DFT results

When molybdenum diboride (space group Pmmn, No. 59) is calculated with r²SCAN, the volume per atom is 9.5 Å³/atom. Measurements on MoB2 (P6/mmm) find a volume of 8.27 Å³/atom (diffraction).
When Ti2GaN (space group R-3m, No. 166) is calculated with PET-OMat-S (machine-learned potential) (remark: without LO-TO splitting), the highest-frequency Γ mode without LO–TO splitting is 595 cm⁻¹.
We ran HSE06+D3(BJ) on BiSbSTe2 (space group C2/m, No. 12) (remark: doubtful: the gap is so narrow that the bands may be crossed or inverted) and found that its computed band gap Eg is 0.05 eV.
When TiNi2Si2 (space group P4/mbm, No. 127) (in the MoNi2Si2 lattice) is calculated with HSE06, the DOS within ~0.2 eV of EF is 0.335 states/eV per atom and the spin polarization near EF is -9.72 %.
When Nb2ReZn (space group P4/mmm, No. 123) is calculated with HSE06, the bulk modulus K is 198 GPa.
We ran RPA@r2SCAN on MgHfPtPd (space group F-43m, No. 216) and found that its E_form is -0.88 eV/atom.
We ran PET-OMat-S (machine-learned potential) on Ni2Ga2Al (space group P-3m1, No. 164) and found that its volume per atom is 13.9 Å³/atom.
We ran r²SCAN on Ba3MgAg2 (space group P4/mmm, No. 123) and found that its volume per atom is 36.6 Å³/atom.
We ran PBEsol on RuB2-type osmium diboride and found that its room-temperature resistivity is 25.0 μΩ·cm. Measurements on it find a resistivity of 36 μΩ cm (orthorhombic, ceramic, 300 K, four-probe ac resistivity).
We ran MACE-MPA-0 (machine-learned potential) on ordered Cd0.5Mg0.5Te (space group Pmm2, No. 25) and found that its lowest zone-center optical phonon frequency (negative if imaginary) is 25.93 cm⁻¹.
We ran PBEsol on Co5Pd (space group P-3m1, No. 164) (pressure: 10 GPa) and found that its volume per atom is 10.8 Å³/atom.
We ran vdW-DF-C09 on Sr4O3 (space group P-43m) and found that its volume per atom is 25.5 Å³/atom.
We ran WC on Ti3W3Au2 (space group R32, No. 155) (remark: doubtful: it includes the strain energy of another functional's geometry) and found that its E_form is -0.10 eV/atom.
When Ga3AlNAs3 (space group Pm) (-0.5% biaxial strain in the (001) plane) is calculated with MACE-MPA-0+D3(BJ) (machine-learned potential), the volume per atom is 19.0 Å³/atom.
When W3Sn (space group Pm-3n, No. 223) is calculated with MS2 (remark: doubtful: it includes the strain energy of another functional's geometry), the E_form is 0.30 eV/atom.
We ran vdW-DF on LaIr2Al2B (space group P4/mmm, No. 123) and found that its DOS within ~0.2 eV of EF is 0.854 states/eV per atom.
When Mo2IrSi3 (space group P4/mmm, No. 123) ((110)-plane biaxial strain: +2%) is calculated with r²SCAN, the DOS within ~0.2 eV of EF is 0.618 states/eV per atom, the energy relative to the unstrained structure is 10.26 meV/atom and the mean in-plane stress σ∥ (positive = tensile) is 5.580 GPa.
We ran Hartree-Fock on calcium hexafluorotitanate (space group Fm-3m, No. 225) (+1% strain applied along the [110] axis) and found that its computed band gap Eg is 18.06 eV.
When InAl4SbAs4 (space group R3m, No. 160) ((11-20)-plane biaxial strain: +0.5%) is calculated with PBEsol, the energy relative to the unstrained structure is 0.506 meV/atom and the mean in-plane stress σ∥ (positive = tensile) is 0.644 GPa.
When Ru2ZnP (space group P4/mmm, No. 123) is calculated with PBEsol, the basal-plane ρλ is 7.219 10⁻¹⁶ Ω m² and the c-axis resistivity scaling figure of merit (ρ0λ) is 9.310 10⁻¹⁶ Ω m².
When ordered Na0.5K1.5S (space group P-4m2, No. 115) is calculated with r²SCAN, the volume per atom is 31.3 Å³/atom.
When CdVO3 (space group Cmcm, No. 63) is calculated with HISS, the computed band gap Eg is 4.27 eV.
We ran PBE0@PBE on NaLaSe2 (space group R-3m, No. 166) and found that its computed min. direct gap is 4.243 eV.
We ran r²SCAN on In3B2P3As2 (space group Imm2, No. 44) (remark: doubtful: the gap is so narrow that the bands may be inverted) and found that its electron band mass is 0.11 m_0.
When Ag2ZrCl6 (space group R-3, No. 148) ((0001)-plane biaxial strain: -2%) is calculated with r2SCAN+D3(BJ) (remark: without LO-TO splitting), the highest-frequency Γ mode without LO–TO splitting is 330 cm⁻¹.
We ran PBEsol on CoNbO3 (space group R-3, No. 148) (remark: not the ground state) and found that its volume per atom is 10.6 Å³/atom.
We ran PBEsol on Ga4NP2As (space group Cm) (+1.2% biaxial strain in the (001) plane) (remark: without LO-TO splitting) and found that its highest-frequency Γ mode without LO–TO splitting is 550 cm⁻¹.
When BaAg2GaGe (space group I-4m2, No. 119) is calculated with r²SCAN, the E_form is -0.24 eV/atom.
We ran HSE06 on MgAgGaTe3 (space group Cm, No. 8) and found that its E_form is -0.59 eV/atom.
When TlIrTe2 (space group P-3m1, No. 164) (in the KIrTe2 lattice) is calculated with PBEsol, the computed band gap Eg is 0.00 eV.
We ran PET-OMAD-S (machine-learned potential) on ScAgS2 (space group R-3m, No. 166) and found that its second-order elastic constant C11 is 74.68 GPa, its second-order elastic constant C12 is 30.31 GPa, its second-order elastic constant C13 is 52.05 GPa, its second-order elastic constant C33 is 220.5 GPa and its second-order elastic constant C44 is -0.50 GPa.
When MgMoRh2 (space group P4/mmm, No. 123) is calculated with WC, the DOS within ~0.2 eV of EF is 0.706 states/eV per atom.